Computed values

compound, space group, system, theory, remark, result, expt.
CuPt-ordered Ga2AsSb, R3m, -, PET-MAD-S 1.6 (machine-learned potential), -, volume 25.8 Å³ per atom, -
MoSSe, P-6m2, -0.75% biaxial strain in the (0001) plane, PBE+D3(BJ), -, "hole mass (harmonic mean over directions) 0.836 m_e; energy relative to the unstrained cell 1.843 meV/atom; mean in-plane stress, positive in tension -1.936 GPa", -
rutile-type IrO₂, -, at 2 GPa, vdW-DF2, -, density of states within about 0.2 eV of the Fermi level 0.566 states/eV per atom, -
WTi2VO8, Pmmm, -0.5% uniaxial strain along [100], DFT (PBE), -, net moment 0.16 μB per atom, -
GaP, -, -, PBE+D3(BJ), -, shear modulus (Hill average) 52.91 GPa; Young's modulus (Hill average) 131.0 GPa; elastic constant C11 132.2 GPa; elastic constant C12 58.66 GPa; elastic constant C44 67.56 GPa, "shear modulus 56.5 GPa, Young's modulus 142 GPa, C11 141.2 GPa (zincblende, single crystal, 300 K, n-type, 1-8e16 cm-3), C12 62.5 GPa (cubic, single crystal), C44 70.47 GPa (single crystal, 300 K)"
Pd₆Li₆Zn₂SnGe, Fmm2, -, DFT (PBE), -, volume 14.9 Å³ per atom, -
HfMoWTiO₈, Pmmm, +2% biaxial strain in the (100) plane, DFT (PBE), -, volume 12.0 Å³ per atom, -
TaWCN, P3m1, -, optB88-vdW, -, volume 10.8 Å³ per atom, -
ordered Sn₀.₄Si₀.₆, Imm2, -, LAK, doubtful: the gap is so narrow that the bands may be crossed or inverted, calculated smallest direct gap 0.075 eV, -
BN, F4̄3m, -0.8% biaxial strain in the (001) plane, revPBE+D3(BJ), -, mean electronic relative permittivity 4.610, unstrained BN (F-43m): electronic permittivity 4.5
Cu₂CoSnSe₄, Fmm2, +0.75% shear strain between [100] and [010], PET-OMat-S (machine-learned potential), -, energy relative to the unstrained cell 0.065 meV/atom; shear stress 0.109 GPa, -
ZnCd₂SSe₂, Imm2, -, DFT (PBE), -, density 5.057 g/cm³; mean distance to the nearest neighbour 2.493 Å; lattice constant a 4.170 Å; lattice constant b 12.68 Å; lattice constant c 5.967 Å; mean distance from the Zn site to its 4 nearest neighbours 2.453 Å, -